Calculated properties

CaH4As2O8 (space group P-1) was studied in DFT-PBE, where its unit-cell edge length a equals 5.768 angstrom, its unit-cell parameter b equals 7.972 angstrom, its unit-cell edge length c equals 8.770 angstrom, its mass density equals 3.076 g/cc and its ⟨dNN⟩ equals 1.365 angstrom. Experimentally, it has a = 8.558, b = 7.697, c = 5.721 Å (single crystal, single-crystal diffraction, on the paper's own axes). Within DFT-PBEsol, ordered MgSe₀.₇₅Te₀.₂₅ (space group P3m1, No. 156) (+1.6% [11̄00] uniaxial strain) is found to have a unit-cell edge length a of 4.349 angstrom, a unit-cell edge length c of 13.80 angstrom, a mass density of 3.431 g/cc, a ⟨dNN⟩ of 2.596 angstrom, a shortest bond length from Mg to its first coordination sphere of 2.575 angstrom and a longest Mg bond length in the first coordination shell of 2.798 angstrom. Within rev-vdW-DF2, PdPtSe₂S₂ (space group P2₁, No. 4) (-1.5% [100] uniaxial strain) is found to have a unit-cell edge length a of 5.544 angstrom, a unit-cell parameter b of 7.899 angstrom, a unit-cell edge length c of 5.743 angstrom, a mass density of 6.913 g/cc, a ⟨dNN⟩ of 2.306 angstrom and a shortest bond length from Pd to its first coordination sphere of 2.345 angstrom. Within PBE+D3(BJ), PtSnS₄ (space group P3m1, No. 156) is found to have a unit-cell edge length a of 3.610 angstrom, a unit-cell edge length c of 10.92 angstrom, a mass density of 5.954 g/cc, a ⟨dNN⟩ of 2.484 angstrom, a shortest bond length from S to its first coordination sphere of 2.401 angstrom and a longest S bond length in the first coordination shell of 2.568 angstrom. Within PBE+U, PbBi2V2O9 (space group Cmc21) is found to have a unit-cell edge length a of 23.82 angstrom, a unit-cell parameter b of 5.598 angstrom and a unit-cell edge length c of 5.725 angstrom. Within DFT-PBEsol, AlB2-type NbB₂ (space group P6/mmm, No. 191) (-2% [0001] uniaxial strain) is found to have a unit-cell edge length a of 3.112 angstrom, a unit-cell edge length c of 3.226 angstrom, a mass density of 7.030 g/cc, a ⟨dNN⟩ of 2.003 angstrom, a shortest bond length from Nb to its first coordination sphere of 2.414 angstrom and a longest Nb bond length in the first coordination shell of 2.414 angstrom. When unstrained NbB2 (AlB2-type hexagonal, P6/mmm) is measured, a = 3.112, c = 3.265 Å (powder XRD). When unstrained NbB2 (ε, hexagonal, P6/mmm) is measured, the density is 7 g/cm³ (theoretical density from lattice). zinc-blende Si₀.₅Ge₀.₅ was studied in DFT-PBEsol, where its unit-cell edge length a equals 5.557 angstrom, its mass density equals 3.898 g/cc, its ⟨dNN⟩ equals 2.406 angstrom, its shortest bond length from Ge to its first coordination sphere equals 2.406 angstrom and its longest Ge bond length in the first coordination shell equals 2.406 angstrom. Within DFT-PBE, Ta₂VTi₂C₅ (space group R3̄m, No. 166) is found to have a unit-cell edge length a of 3.091 angstrom, a unit-cell edge length c of 37.66 angstrom, a mass density of 9.088 g/cc, a ⟨dNN⟩ of 2.174 angstrom, a shortest bond length from C to its first coordination sphere of 2.131 angstrom and a longest C bond length in the first coordination shell of 2.217 angstrom.